DFT results

With rev-vdW-DF2, we obtain for AlGa3S3Se (Cm) a volume of 22.6 Å^3/atom.
With PBEsol, we obtain for Cs2NaLiTe2 (P-4m2) a volume of 36.8 Å^3/atom.
With r²SCAN+D3(BJ), we obtain for As$_2$O$_3$ (C2, no. 5) a volume of 16.7 Å^3/atom. When As2O3 (P21/c) is measured, the volume is 16.56 Å³/atom (diffraction).
Calculations on Y$_{10}$CdAg (I4/mmm, no. 139) with LDA yield a volume of 27.4 Å^3/atom.
Calculations on Sr$_2$Cu$_2$BiSb (C2/m, no. 12) with HSEsol yield a volume of 26.1 Å^3/atom.
With r2SCAN, we obtain for CrCo$_7$Rh (Imm2, no. 44) (remark: doubtful) a volume of 11.5 Å^3/atom.
With PET-MAD-S 1.6 (machine-learned potential), we obtain for NbMoRuC (P$\bar{6}$m2, no. 187) a volume of 13.3 Å^3/atom.
With r2SCAN, we obtain for ZrPd5Ag2 (I4/mmm) a volume of 16.1 Å^3/atom.
Calculations on Ba$_4$Ga (I4/m, no. 87) with PBEsol yield a volume of 46.8 Å^3/atom.
With MACE-MPA-0 (machine-learned potential), we obtain for HfNbTa$_2$C$_4$ (P$\bar{1}$, no. 2) a volume of 11.5 Å^3/atom.
With EAM (force field), we obtain for Ag$_4$Au$_5$Cu (P2/m, no. 10) a volume of 16.3 Å^3/atom.
With r2SCAN, we obtain for Nb2Pt (P4/nmm) a volume of 17.2 Å^3/atom.